Computed values

crystal	symmetry	case	method	remark	result	expt.
tetragonal Pu₃Si₂	P4/mbm, tetragonal	-	N12	-	formation energy per atom -0.69 eV per atom	-
tetragonal SrZrN₂	I-42d, tetragonal	at 6 gigapascals	r2SCAN-L	-	effective mass of electrons 0.74 m_e	-
triclinic C₄H₈N₁₀O₈	P-1, triclinic	under biaxial strain of +1.5% in the (001) plane	r2SCAN+D3(BJ)	-	volume 9.6 A^3/atom	unstrained C4H8N10O8 (P-1): volume = 9.79 Å³/atom (296 K, diffraction)
rhombohedral BaNa₆Sb	R-3m, rhombohedral	-	r²SCAN	-	volume 37.4 A^3/atom	-
tetragonal BaZnPb₂	I4/mmm, tetragonal	+1.5% uniaxial deformation along [110], cell otherwise fixed	r²SCAN	-	density of states N(E) averaged over approximately EF ± 0.2 eV 0.478 states/eV per atom; strain energy 0.876 meV atom⁻¹; longitudinal stress in uniaxial tension (+) or compression (−) 0.857 GPa	-
In5Ga2NSb6	R3m	-	r²SCAN	-	ρ 5.666 g cm⁻³; average nearest-neighbor distance 2.614 Å; lattice parameter a 4.415 Å; unit-cell parameter c 75.94 Å; average of the 4 shortest interatomic distances from the N site 2.422 Å	-
tetragonal Ca₂TiO₃F₂	P4/nmm, tetragonal	-	HSE	-	calculated bandgap 4.03 eV	-
rhombohedral TlRhS₂	R3m, rhombohedral	-	vdW-DF3-opt1	-	calculated bandgap 0.00 eV	-
tetragonal copper monoxide (CuO)	P4₂/mmc, tetragonal	-	MS0	-	volume 10.9 A^3/atom	CuO (C2/c): volume = 10.11 Å³/atom (diffraction)
rhombohedral ordered Ge₀.₈Sn₀.₂S₀.₄Se₀.₆	R-3m, rhombohedral	-	r²SCAN	-	formation energy per atom -0.18 eV per atom	-
hexagonal Nb₃Co₂Al₃	P-62m, hexagonal	-	r²SCAN	-	incompressibility 163 GPa	-
orthorhombic MoPdSi	Pnma, orthorhombic	-	LDA	doubtful: it includes the strain energy of another functional's geometry	formation energy per atom -0.44 eV per atom	-